First-principles data

We ran DFT-HSE06 on Al substituting for Ga (site 2 of 2) in InGa3As2Sb2 in C2 (1 in 12) and found that its calculated max. energy gap near EF is 0.782 eV and its calculated E_gap (HOMO-LUMO) is 0.782 eV.

We ran DFT-HSE06 on a neutral vacancy on the In sublattice (V_In) (site 2 of 2) in ZnIn2TiO6 in R3, rhombohedral (40-atom simulation cell) and found that its calculated max. energy gap near EF is 1.801 eV, its calculated E_gap (HOMO-LUMO) is 1.792 eV, its total spin moment ms of the cell is 3 Bohr magnetons and its largest single-site spin moment (m_max) is 0.710 Bohr magnetons.

When a neutral vacancy on the Al sublattice (V_Al) (site 2 of 2) in ZnAl2SnN4 in Pm, monoclinic (32-atom simulation cell) is calculated with r²SCAN+D3(BJ)-ATM, the calculated max. energy gap near EF is 0.724 eV and the calculated E_gap (HOMO-LUMO) is 0.000 eV.

When a substitutional S impurity at the Br site (S_Br) in CsRbBrI in P4/mmm, tetragonal (sublattice concentration 1/8) is calculated with DFT-HSE06, the calculated max. energy gap near EF is 2.326 eV, the calculated E_gap (HOMO-LUMO) is 1.956 eV, the total spin moment ms of the cell is 1 Bohr magnetons and the largest single-site spin moment (m_max) is 0.860 Bohr magnetons.

We ran DFT-r2SCAN on Mo4SSe5Te2 in P1, triclinic and found that its calculated max. energy gap near EF is 0.737 eV and its calculated E_gap (HOMO-LUMO) is 0.737 eV.

We ran DFT-HSE06 on MgBiO3 in R3 and found that its calculated max. energy gap near EF is 1.980 eV and its calculated E_gap (HOMO-LUMO) is 1.980 eV.

We ran mBEEF on Ag3PSe4 in Pmn21, orthorhombic and found that its calculated max. energy gap near EF is 0.994 eV and its calculated E_gap (HOMO-LUMO) is 0.994 eV.

When Sr2ScSbO6 in C2/m, monoclinic is calculated with WC, the calculated max. energy gap near EF is 3.579 eV and the calculated E_gap (HOMO-LUMO) is 3.579 eV.

When a neutral native Mg interstitial (Mg_i) in RbMgH2F in P4/mmm, tetragonal (40-atom simulation cell) is calculated with DD-r²SCANH (remark: doubtful), the calculated max. energy gap near EF is 2.970 eV.

We ran DD-r²SCANH on a neutral native P interstitial (P_i) in In3AlP2Sb2 in Cmm2, orthorhombic (32-atom simulation cell) and found that its calculated max. energy gap near EF is 0.636 eV, its calculated E_gap (HOMO-LUMO) is 0.636 eV, its total spin moment ms of the cell is 1 Bohr magnetons and its largest single-site spin moment (m_max) is 0.193 Bohr magnetons.

We ran TASK on a substitutional P impurity at the Al site (P_Al) in alpha-Al2O3 in R-3c, rhombohedral (sublattice concentration 1/16) and found that its calculated max. energy gap near EF is 5.202 eV and its calculated E_gap (HOMO-LUMO) is 5.202 eV. Measurements on undoped Al2O3 (sapphire, R-3c) find a band gap of 9.0 eV (300 K).

We ran r²SCAN+D3(BJ) on a substitutional Ga impurity at the S site (Ga_S) (site 2 of 3) in HfS3 in P21/m, monoclinic (sublattice concentration 1/24) and found that its calculated max. energy gap near EF is 0.614 eV and its calculated E_gap (HOMO-LUMO) is 0.000 eV. When undoped HfS3 (ZrSe3 type, P21/m) is measured, the optical gap is 2.8 eV (optical absorption).

When Ga7AlAs2Sb6 in Cm, monoclinic is calculated with DFT-HSE06, the calculated max. energy gap near EF is 0.877 eV and the calculated E_gap (HOMO-LUMO) is 0.877 eV.

When a neutral vacancy on the O sublattice (V_O) (next to 3 Li and 3 Ta) in Li3TaO4 in I-43m, cubic (32-atom simulation cell) is calculated with DD-r²SCANH (remark: doubtful), the calculated max. energy gap near EF is 3.714 eV. In the lab, undoped Li3TaO4 (alloy, Fm-3m) shows a band gap of 4.65 eV.

When a substitutional Lu impurity at the La site (Lu_La) in orthorhombic perovskite LaYO3 (with 12.5% lutetium) is calculated with DFT-HSE06, the calculated max. energy gap near EF is 6.292 eV and the calculated E_gap (HOMO-LUMO) is 6.292 eV.

We ran DFT-r2SCAN on neutral Sb on the Ga site (Sb_Ga) in GaAl5As3Sb3 in Pm, monoclinic (48-atom simulation cell) and found that its calculated max. energy gap near EF is 0.380 eV and its calculated E_gap (HOMO-LUMO) is 0.268 eV.

We ran DFT-PBEsol on a substitutional Ge impurity at the N site (Ge_N) in chalcopyrite-type CuPN2 (with 5% germanium) and found that its calculated max. energy gap near EF is 0.599 eV and its calculated E_gap (HOMO-LUMO) is 0.000 eV.

We ran DFT-HSE06 on Cr substituting for Pt in HfZrPtSe6 in Cm (25% Cr) (remark: doubtful: the moment doesn't fit the electron count, so bands are partly filled on this k-mesh) and found that its calculated max. energy gap near EF is 0.975 eV, its calculated E_gap (HOMO-LUMO) is 0.000 eV, its total spin moment ms of the cell is 2.5 Bohr magnetons and its largest single-site spin moment (m_max) is 3.077 Bohr magnetons.

When Sn substituting for Bi (site 1 of 4) in Bi3O5 in P-1 (1 in 12) is calculated with M06-SX (remark: doubtful), the calculated max. energy gap near EF is 1.254 eV.

When a neutral Se vacancy (site 1 of 3) in Cd2SSe in Pmm2 (32-atom cell) is calculated with DFT-PBEsol, the calculated max. energy gap near EF is 1.282 eV and the calculated E_gap (HOMO-LUMO) is 1.282 eV.

We ran GW (G₀W₀@r²SCAN) on orthorhombic MgSiN2 in Pna21 and found that its calculated max. energy gap near EF is 5.985 eV and its calculated E_gap (HOMO-LUMO) is 5.985 eV. Experimentally, MgSiN2 (Pna21) has a band gap of 5.6 eV (X-ray emission and absorption).

We ran mBJ on Sn substituting for Al (site 1 of 2) in GaAl3As4 in I-42m (1 in 15) and found that its calculated max. energy gap near EF is 2.115 eV and its calculated E_gap (HOMO-LUMO) is 0.000 eV. Measurements on undoped Ga0.25Al0.75As (alloy, F-43m) find a band gap of 2.0 eV (300 K, indirect, Schottky barrier photoresponse).

When In6P5As in Pmm2, orthorhombic is calculated with MS-PBEl, the calculated max. energy gap near EF is 0.700 eV and the calculated E_gap (HOMO-LUMO) is 0.700 eV.

When LiNbO3-type ZnSnO3 in R3c, rhombohedral is calculated with SG4, the calculated max. energy gap near EF is 1.213 eV and the calculated E_gap (HOMO-LUMO) is 1.213 eV. Experiment gives it a band gap of 3.4 eV.